ordered Al0.75In0.25N in I4/mmm / AM05 (remark: doubtful) / me*: 0.33 m0
WVSeTe3 in P3m1, on the lattice of WMoSeTe3 / rev-vdW-DF2 / magnetization M: 0.13 Bohr magnetons per atom
chalcopyrite LiGaTe2 / PBE / volume: 30.8 A^3/atom
monoclinic As2Te3 / rVV10 / calculated energy gap: 0.31 eV [observed: band gap = 0.43 eV]
Ge2PBr, 2D sheet, +1% biaxial strain in its plane / PBEsol / calculated lowest direct bandgap: 1.114 eV
LiLaO2 in P4/mmm / LDA / calculated energy gap: 0.84 eV
D022 TaAl3, +2% uniaxial strain along [110], other dimensions held / PBEsol / min. optical phonon freq. at Γ (imag. as negative): 159.2 cm⁻¹
MnNi3Al2 in I4/mmm, I4/mmm order with 56% unlike pairs / LAK (remark: doubtful: it includes the strain energy of another functional's geometry) / enthalpy of formation: -0.48 eV/atom
Co in Fm-3m / optB86b-vdW / magnetization M: 1.62 Bohr magnetons per atom [observed: saturation moment per atom = 1.7 μB (fcc, bulk phase value)]
CoNi3Ge8 in P4/mmm, on the lattice of CoNi3Si8 / LDA / D(E) averaged from about 0.4 eV below to about 0.4 eV above EF: 0.276 states/eV per atom
TaNbGe in P3m1 / SCAN / volume: 17.8 A^3/atom
LuAgPF in R3m / HSE06@PBE / calculated lowest direct bandgap: 1.563 eV
ordered WS1.75Se0.25 in P3m1, +1.6% biaxial strain in the (0001) plane / PBE+D3(BJ) (remark: doubtful) / average electronic part of the relative permittivity: 12.05
ordered In0.5Al0.5Sb in Cm / optB88-vdW / calculated energy gap: 0.52 eV
CoFePt2Ni4 in Pmmm, +0.8% biaxial strain in the (001) plane / MACE-MPA-0 (machine-learned potential) / strain energy: 1.340 meV/atom / average of the two in-plane principal stresses (tension taken as positive): 2.124 GPa
LaLuAl2O6 in Imm2, -0.5% biaxial strain in the (100) plane / PBE (remark: doubtful) / harmonic average of the effective mass of holes over crystal directions: 1.029 m0
Pt2Bi3As in P2_1, on the lattice of Pt2Bi3P / PBEsol / D(E) averaged from about 0.4 eV below to about 0.4 eV above EF: 0.314 states/eV per atom
TaW2Mo in P2/m, +1.5% biaxial strain in the (001) plane / PBEsol / largest Mo–ligand distance in the first coordination shell: 2.798 Å / perpendicular strain ε⊥ along the (001) normal: -1.253 %
Y2Zr2O7 in Fd-3m / AM05 / calculated energy gap: 2.83 eV
AlCd2InO5 in P6_3/mmc / PBEsol (remark: doubtful: the gap is so narrow that the bands may be inverted) / harmonic average of the effective mass of holes over crystal directions: 2.032 m0
MnS2 in Pnma / PBEsol / volume: 15.6 A^3/atom [observed: MnS2 (Pa-3): volume = 18.76 Å³/atom (diffraction)]
TaW2MoN4 in P-3m1 / MACE-MPA-0 (machine-learned potential) / enthalpy of formation: -0.43 eV/atom
HfSTe in P6_3mc, on the lattice of MoSTe / r2SCAN / calculated energy gap: 0.00 eV
CoZnO2 in P3m1 / rigid-ion Morse (force field) (remark: not the ground state) / volume: 11.8 A^3/atom
ZnPbS2 in Pmmn / PBEsol / mass density: 6.723 g/cm^3 / avg. NN distance rNN: 2.554 Å / unit cell dimension a: 3.713 Å / unit cell dimension b: 5.706 Å / lattice parameter c: 7.852 Å / mean bond length between the Zn site and its 6 nearest neighbours: 2.601 Å
Pd4S5F3 in Imm2 / PBE / largest S–ligand distance in the first coordination shell: 2.503 Å
InGa3SeS3 in P3m1, +1.6% biaxial strain in the (0001) plane, other dimensions held / HSE06@PBE / calculated lowest direct bandgap: 1.591 eV
SnGe5 in C2/m / GFN1-xTB (tight binding) / volume: 25.5 A^3/atom
Cs3NiCl5 in I4/mcm / SevenNet-l3i5+D3(BJ) (machine-learned potential) / volume: 33.6 A^3/atom
VW2GeSi5 in I4mm / PET-OMat-S (machine-learned potential) / B0: 189 GPa
Ta2ZrN3 in P-6m2 / PBEsol / mass density: 12.36 g/cm^3 / avg. NN distance rNN: 2.224 Å / unit cell dimension a: 2.959 Å / lattice parameter c: 17.54 Å / mean bond length between the Zr site and its 6 nearest neighbours: 2.290 Å
ScInYGaN4 in P2/m / PBEsol / mass density: 6.444 g/cm^3 / avg. NN distance rNN: 2.211 Å / unit cell dimension a: 5.646 Å / unit cell dimension b: 3.207 Å / lattice parameter c: 5.667 Å / conventional unit cell angle β: 109.9 degrees